| Crystal | Symmetry | Functional | Formation energy [eV per atom] | measured |
|---|---|---|---|---|
| beryllium diphosphide | C2/c | HSE06 | -0.41 | - |
| L21 Cu2ErIn | - | PBEsol | -0.35 | - |
| ScSe5 | Cmcm | r2SCAN+D4 | -0.70 | - |
| B2O6Rb3Y | P-3m1 | r2SCAN+rVV10 | -2.70 | - |
| antiferrodistortive strontium titanate | - | r2SCAN+U | -3.46 | SrTiO3 (Pm-3m): formation enthalpy -1671 kJ/mol (298 K, Kubaschewski's thermochemical tables) |
| GeMg3N4Sr | Cm | r2SCANh | -0.83 | - |
| AgPr2Si3 | Imm2 | r2SCAN | -0.69 | - |
| Cd3I3P | Pm | r2SCANh | -0.58 | - |